First-principles data

formula  space group  system  theory  remark  result  lab value
CoNiGeSi  Pmc21  (010) surface, 17.5 Å film  RPBE  -  E<sub>vac</sub> − E<sub>F</sub> 4.15 eV  -
Zr3Al  -  (111) film, about 8 Å thick, with Tl for the outermost Al  DFT-r2SCAN  -  DOS within ~0.2 eV of E<sub>F</sub> 1.581 states/eV per atom  -
CaMnSi  P4/nmm, #129  -  DFT-PBE  -  DOS within ~0.2 eV of E<sub>F</sub> 0.709 states/eV per atom; spin polarisation near the Fermi level -15.62 %; maximum atom-resolved spin moment 2.343 μB  ordered moment 3.27 μB (powder, for Mn, neutron diffraction)
W<sub>3</sub>MoO<sub>12</sub>  P4, #75  Nb<sub>W</sub> (site 1 of 3), sublattice concentration 1/6  DFT (LDA)  doubtful  cell spin magnetic moment 0.002 μB; maximum atom-resolved spin moment 0.000 μB  -